crystal; space group; system; measured; functional; remark; result
SnCa3O5; I4/mcm; -; -; rigid-ion Morse (force field); -; atomic volume 14 Å^3/atom
PbPd7; Fm-3m; at 4 GPa; -; r²SCAN; -; "a-axis lattice constant 7.915 Å; ρ 12.76 g/cc; average nearest-neighbour interatomic distance 2.798 Å; shortest Pb–neighbor distance in the first coordination shell 2.798 Å; longest Pb–neighbour distance in the first coordination sphere 2.798 Å; dilatation ΔV/V -2.263 %"
SnSc2CdO6; R3; -1% uniaxial strain along [0001]; -; HSE06; -; "strong-absorption edge at α = 10 × 10⁴ cm⁻¹ 5.305 eV; R at 589 nm 11.23 %; real refractive index (589 nm) 2.008; optical extinction coefficient at a wavelength of 589 nm 0.000; real refractive index (193 nm) 2.599; optical extinction coefficient at a wavelength of 193 nm 0.507"
Zn2PbBaO2S2; P3m1; -; -; LDA+U; -; atomic volume 19 Å^3/atom
CuThPO; P4/nmm; +2% biaxial strain in the (110) plane; -; WC; -; electronic density of states near the Fermi level (within about 0.2 eV) 0.055 states/eV per atom
wolframite TaInO4; P2/c; +1% biaxial strain in the (010) plane; -; HSE06; -; calculated band gap E_g 5.2 eV
MnFe2; Fmmm; +1.6% biaxial strain in the (001) plane, other dimensions held; -; r²SCAN; -; net magnetization 1.8 Bohr magnetons per atom
CuNi4Sc; F-43m; -; -; SevenNet-l3i5 (machine-learned potential); -; E_form -0.4 eV per atom
MnLaNP; P4/nmm; +3% biaxial strain in the (001) plane; -; HSE06; -; calculated band gap E_g 0.0 eV
Zn2Ba2PSbO; Cm; -; -; HSE06; -; average Sb-site bond length (3 nearest neighbors) 2.715 Å
In2IrCa; Cmcm; -; -; r²SCAN; -; "ρ 8.534 g/cc; average nearest-neighbour interatomic distance 2.820 Å; a-axis lattice constant 4.255 Å; unit-cell parameter b 10.52 Å; lattice constant c 8.032 Å; average Ca-site bond length (13 nearest neighbors) 3.331 Å"
Sn3TiS2Se4Te2; P3m1; on the lattice of TiMo3S2Se4Te2; -; LDA; -; calculated band gap E_g 0.0 eV
C4H14I2CoN2O6; P21/c; -; -; r²SCAN; doubtful; m_h* (harmonic average over directions) 4.561 m₀
ilmenite SnCdO3; -; at 6 GPa; SnCdO3 (ilmenite, R-3) at ambient pressure: band gap 3.07 eV; r²SCAN; -; calculated E_g (direct) 2.035 eV
scheelite-type LuVO4; I41/a; -; -; HSE06+BSE; doubtful; "lowest direct exciton binding energy 0.998 eV; lowest bright exciton energy 3.520 eV"
Ge3Si6C; R3m; +1% biaxial strain in the (0001) plane; -; r²SCAN; -; (0001) out-of-plane strain -0.356 %
SrSiOSe2; P212121; -; -; r2SCANh; -; atomic volume 24 Å^3/atom
Al7As4Sb3; R3; +1.6% uniaxial strain along [0001]; -; LAK; -; conduction-band effective mass 0.35 m₀
PbCuSc; P-62m; -1.6% biaxial strain in the (10-10) plane; -; r²SCAN; -; atomic volume 20 Å^3/atom
NpBr3; P63/m; -; volume 29.73 Å³/atom (diffraction); PBEsol+U; -; atomic volume 29 Å^3/atom
Mn2GeBr6; P-31c; -; -; rev-vdW-DF2; -; "maximum local spin moment 4.389 Bohr magnetons; relative energy vs. the P-31m ordering with 67% heteroatomic pairs -0.379 meV atom⁻¹"
HgSrS2O8; R-3; -; -; SevenNet-l3i5 (machine-learned potential); -; atomic volume 14 Å^3/atom
La2Pd4P3; I-4m2; -; -; r²SCAN; -; bulk modulus K 128 GPa
TaPbNO2; P4/mmm; on the lattice of BaTaNO2; -; LDA (VWN); -; calculated band gap E_g 0.5 eV